Calculated properties

Compound	Symmetry	System	Method	Remark	net magnetic moment μ [μ_B/atom]	experiment
U2Pt2Sn	P4/mbm	-	PBEsol+SOC	-	0.6	-
FePt6Ni	P4/mmm	-	SCAN	-	0.8	-
Au5CoNi2	I4/mmm, no. 139	lattice parameters set to Ir5CoNi2 values	PBEsol	doubtful	0.3	-
Ag4MoTe4	I-42m, no. 121	-	vdW-DF-C09	-	0.2	-
FePSe4	C2/m, no. 12	-	PBEsol+SOC	-	0.2	-
Mg4NiRhCo2Sb4	I222	-	HSE06	-	0.3	-
Ba2RuPbS6	P4/mmm, no. 123	-	r2SCAN	-	0.3	-
CrNi6Sb	P4/mmm, no. 123	-	MVS	-	0.4	-
CrO	P4_2/mmc, no. 131	-	WC	-	0.0	-
VHfTaS6	R3, no. 146	-	v2-sregTM	-	0.2	-
FePt4Zn	P4/mmm, no. 123	under biaxial strain of -4.5% in the (001) plane, other dimensions fixed	r2SCAN	-	0.6	-
Co3Ni	P-6m2, no. 187	8 GPa	LDA	-	1.3	-
Cs2RbCoO6	Fm-3m, no. 225	-	rev-vdW-DF2	-	0.6	-
Co3AuAl4	P3m1, no. 156	-	HSE12	-	0.7	-
Y2Co5P2	P4/mmm, no. 123	-1.5% (001) biaxial strain	PBEsol+SOC	-	0.0	-
MnBeSe2	P-4m2, no. 115	moments aligned in the same direction	PBEsol	-	1.2	-
Co5CuP	P4/mmm, no. 123	-	r2SCAN	-	1.1	-
Co6PtGe4	P3m1	-3% biaxial strain in the (0001) plane	r2SCAN	-	0.6	-
FePt2B	Pnma, no. 62	lattice parameters set to FeCo2B values	PBEsol	-	0.3	-
K2MoOCl5	I4mm, no. 107	-3% axial strain in the [100] direction	HSE06	-	0.1	-
Co3Mn	P-6m2, no. 187	-	BEEF-vdW	doubtful	0.9	Co0.75Mn0.25 (alloy, Fm-3m): saturation moment per atom = 0.5 μB (magnetisation)
Fe5Ni6Al	Immm, no. 71	-0.75% axial strain in the [001] direction	r2SCAN	-	1.4	-
Li3CuBr6	R3, no. 146	-	PBEsol+U+D3(BJ)	-	0.2	-
Ca2RuAsO6	C2/m, no. 12	-	HSE06	-	0.1	-